Calculated properties

## Ru2NiCuAl2 [P4mm], neutral Ru vacancy (next to 8 Al, 1 Ni and 5 Ru), 24-atom cell, from the pure elements
DFT-HSE06 results
remark: doubtful: it includes the strain energy of another functional's geometry
formation enthalpy: 1.51 eV

## orthorhombic ordered Mg0.5Hg0.5Te(100) slab [Pmn2_1], film 4.6 angstroms in thickness
HISS+SOC results
ionization potential: 6.05 eV

## delafossite CuGaO2, S atom occupying an O lattice site (S_O), x_S = 3.12%
DFT-HSE06 results
theoretical max. energy gap near EF: 2.410 eV
theoretical E_gap (HOMO-LUMO): 2.410 eV
experiment: undoped CuGaO2 (R-3m): band gap = 2.55 eV (powder, optical absorption)

## hexagonal Sc6RhAs2 [P-62m]
SevenNet-0 (machine-learned potential) results
bulk modulus B: 82 GPa